Simulation summary

Compound	Space group	Case	Method	Remark	Magnetization M [μ_B/atom]	observed
Fe4Ir	I4/m	+3% axial strain in the [110] direction	vdW-DF-C09	-	2.20	-
CuNiTa	P6_3/mmc	keeping the TaIrNi lattice	SCAN+rVV10	-	0.00	-
CuCl3	C2/m	-	r2SCAN+D4	-	0.00	-
Mn3Ga2Al	Cmmm	+3% shear strain between [010] and [001]	PBEsol	-	1.18	-
Mg3O4V	P2/c	-	AK13	-	0.00	-
CoNi4Pd	Cmmm	(001) in-plane biaxial strain of +2.25%	PBEsol	-	0.80	-
Ga2MnNi3	P-3m1	-	LDA	-	0.60	-
Co2SbSiY	I4mm	-	HISS	-	0.70	-
manganese aluminium boride MAB phase	-	+2% axial strain in the [100] direction	LDA	-	0.11	-
IrCoCuAl	F-43m	-	HSE06	-	0.40	-
CoFe6Ni2Si3	Imm2	-	r2SCAN	-	1.40	-
CeGa6Pd	P4/mmm	-	optPBE-vdW	-	0.10	saturation moment per atom = 0.1375 μB (layered tetragonal, single crystal, in a saturating field, 2 K, SQUID magnetization)
GaGe2Mn2Zn	Cmcm	-	HSE06	-	1.34	-
La2TeTi	R-3m	keeping the La2IrTe lattice	PBEsol+SOC	-	0.49	-
CoGaK2O4	Pm	-	r2SCAN+rVV10	-	0.00	-
Mn2OsSi	Pmmm	+2.4% biaxial strain in the (100) plane, other dimensions held	OFR2	doubtful	0.50	-